DFT results

In experiments on CuI (F-43m), the refractive index is 2.346 (cubic, at 589 nm). gamma-CuI (space group F-43m, no. 216) was studied in PBE+D3 (remark: of the electrons alone, at long wavelengths), where its refractive index n equals 2.54 and its birefringence magnitude equals 0.000.
In the lab, CuGeO3 (Pmma) shows a volume of 11.98 Å³/atom (diffraction). Within PBE, orthorhombic CuGeO₃ is found to have a cell volume per atom of 14.1 Å3/atom.
Experiment gives HoCoO3 (Pnma) a = 5.416, b = 7.375, c = 5.144 Å (diffraction, on the paper's own axes). Within PBEsol, perovskite HoCoO₃ is found to have a unit-cell edge length a of 5.434 angstrom, a unit cell dimension b of 7.275 angstrom and a lattice parameter c of 5.041 angstrom.
Experiment gives K3YF6 (P21/c) a = 6.338, b = 6.543 Å (single crystal, single-crystal X-ray diffraction, on the paper's own axes). Within B3LYP, K3YF6 (space group P21/c) is found to have a unit-cell edge length a of 6.383 angstrom, a unit cell dimension b of 6.621 angstrom, a lattice parameter c of 11.067 angstrom and an interaxial angle β of 124.30 deg.
Within LDA, α-CuN₃ is found to have a cell volume per atom of 10.5 Å3/atom.
As measured, BaO (Fm-3m) has a = 5.52 Å (sodium chloride structure, 298 K). rock-salt BaO was studied in MS2, where its unit-cell edge length a equals 5.528 angstrom.
GdFeO3 (space group Pnma) was studied in PBE+D3, where its shear modulus of a randomly oriented polycrystal equals 71.3 GPa, its Young's modulus (isotropic average) equals 188 GPa, its isotropic transverse contraction ratio equals 0.318, its elastic modulus C11 equals 262 GPa, its elastic modulus C12 equals 141 GPa and its elastic modulus C13 equals 131 GPa.
tetragonal Eu1 Ge3 Ir1 (space group I4mm, no. 107) was studied in LAK, where its E_f equals -0.54 eV per atom.
Experiment gives Mo2C (Pbcn) a formation enthalpy of -52.3 kJ/mol (orthorhombic, 298 K). Mo2C (space group Pbcn) was studied in PET-OMATPES (a learned potential that was trained on r²SCAN), at its own relaxed structure and not DFT's, where its E_f equals -0.14 eV per atom.
In experiments on NaV2O5 (Pmmn), the optical gap is 0.9 eV (single crystal, 300 K, ellipsometry). Within G0W0@r²SCAN, α′-NaV₂O₅ (using the r2SCAN+U-optimized structure) (remark: by VASP) is found to have a calculated E_g of 1.81 eV.
In experiments on CdIn2S4 (Fd-3m), the volume is 22.48 Å³/atom (diffraction). CdIn2S4 (space group Fd-3m) was studied in rev-vdW-DF2, where its cell volume per atom equals 23.4 Å3/atom.
Experiment gives Fe3O4 (Fd-3m) a formation enthalpy of -1120.9 kJ/mol (magnetite, 298.15 K). cubic Fe₃O₄ was studied in r2SCAN, where its E_f equals -1.64 eV per atom.
lillianite (Pb₃Bi₂S₆) was studied in vdW-DF-cx, where its elastic modulus C33 equals 96.7 GPa, its elastic modulus C44 equals 7.3 GPa and its elastic modulus C66 equals 41.3 GPa.
When LaVO4 (P21/c) is measured, the optical gap is 3.4 eV (roughly, from a Tauc plot that assumes an indirect gap, at room temperature, by diffuse reflectance, on a polycrystal). Within r²SCAN0, monoclinic LaVO₄ (geometry: r2SCAN) is found to have a calculated E_g of 6.21 eV.
In the lab, NdB6 (Pm-3m) shows a = 4.126 Å (CaB6 type, single crystal, X-ray diffraction). Within r²SCAN+D4, NdB6 (space group Pm-3m) is found to have a unit-cell edge length a of 4.117 angstrom.
Within HSE06, monoclinic B2 Hf1 O5 (space group P2₁/c, no. 14) is found to have an E_f of -2.93 eV per atom.